First-principles data

## FeCo3Pd3 (space group Cm)
hybrid DFT (HSE06) results
calculated band gap E_g: 0.00 eV

## Ti3ZrC4 (space group Cmmm), on the lattice of Ti3VC4
hybrid DFT (HSE06) results
calculated band gap E_g: 0.00 eV

## MgCd3Te4 (space group I-42m), -1.5% biaxial strain in the (110) plane
hybrid DFT (HSE06) results
calculated band gap E_g: 1.92 eV

## Y5Ge2O12 (space group C2/m)
MS-B86bl results
calculated band gap E_g: 0.00 eV

## C2H6Hg (space group P21/c), +2.25% shear strain between [001] and [010]
rVV10 results
calculated band gap E_g: 3.72 eV

## SrSc2TiO6 (space group P4/mmm)
PBEsol+DMFT results
calculated band gap E_g: 0.68 eV

## Hf2CoCu3Al2 (space group P3m1), -0.8% uniaxial strain along [11-20]
hybrid DFT (HSE06) results
calculated band gap E_g: 0.00 eV

## CoAu5 (space group P4/mmm)
DFT (PBEsol) results
calculated band gap E_g: 0.00 eV

## Ba2SrCu3As3 (space group R32), R32 order with 58% unlike pairs
hybrid DFT (HSE06) results
remark: doubtful
calculated band gap E_g: 0.41 eV

## HfPd4Al3 (space group R-3m)
LAK results
calculated band gap E_g: 0.00 eV

## MgCdSe2 (space group P-4m2)
WC results
calculated band gap E_g: 1.33 eV

## C9H7As3 (space group P-1)
HSE06+D3(BJ) results
calculated band gap E_g: 1.38 eV

## ilmenite nickel titanium oxide
DFT (PBEsol) results
remark: not the ground state
calculated band gap E_g: 0.80 eV

## Pt4Ni (space group I4/mmm)
hybrid DFT (HSE06) results
calculated band gap E_g: 0.00 eV

## Ba4SbTe2Br (space group I4/mmm)
hybrid DFT (HSE06) results
calculated band gap E_g: 1.25 eV

## HfZr2Pt4Bi4 (space group I-42m)
DFT (r2SCAN) results
calculated band gap E_g: 0.34 eV

## CuGa4AlTe8 (space group P-42m), +1.5% uniaxial strain along [001]
rVV10 results
calculated band gap E_g: 0.21 eV

## SrC6 (space group Pm-3m), on the lattice of SrB6
DFT (PBEsol) results
calculated band gap E_g: 0.00 eV
experimental value: unstrained SrC6 (P63/mmc): band gap = 0 eV (a metal, no gap)

## La4Ti3O12 (space group R-3), -2% biaxial strain in the (11-20) plane
DFT (r2SCAN) results
calculated band gap E_g: 3.26 eV
experimental value: La4Ti3O12 (R-3): optical gap = 3.9 eV (at an unstated temperature, from a diffuse-reflectance Tauc plot, on a powder)

## Cd3Be5S4Se4 (space group P3m1)
r²SCAN+D4 results
calculated band gap E_g: 1.22 eV

## PdCuAuIn (space group Pmmm), at 4.5 GPa
DFT (PBEsol) results
calculated band gap E_g: 0.00 eV

## C13H10N4Te5 (space group C2), -1.5% biaxial strain in the (010) plane
HSE06+D3 results
calculated band gap E_g: 1.92 eV

## Hg2WMoN4 (space group P-6m2)
hybrid DFT (HSE06) results
calculated band gap E_g: 0.00 eV

## Hg4ZnSeTe4 (space group R3m), +0.5% uniaxial strain along [0001]
hybrid DFT (HSE06) results
calculated band gap E_g: 0.00 eV

## Zn2ScPd3 (space group P4/mmm)
M06-SX results
calculated band gap E_g: 0.00 eV

## GeCu3O4 (space group Pc), on the lattice of SnCu3O4
DFT (PBEsol) results
calculated band gap E_g: 0.00 eV

## Li4Cu3 (space group I4/mmm)
HSE12s results
calculated band gap E_g: 0.00 eV

## In3Al4P4As3 (space group R3m), at 6 GPa
vdW-DF-cx results
calculated band gap E_g: 0.46 eV

## GeO2 (space group C2/m), +1% uniaxial strain along [001]
DD-RSH-CAM+SOC results
calculated band gap E_g: 9.42 eV
experimental value: unstrained GeO2 (rutile, P42/mnm): optical gap = 5.35 eV (direct-allowed transition)

## Pb2HgS2Te (space group Cm)
hybrid DFT (HSE06) results
calculated band gap E_g: 0.85 eV

## SrCaMg4O6 (space group C2/m), +0.5% biaxial strain in the (001) plane
hybrid DFT (HSE06) results
calculated band gap E_g: 4.94 eV

## V3W5 (space group Im-3m), +2.4% uniaxial strain along [111]
MS-B86bl results
calculated band gap E_g: 0.00 eV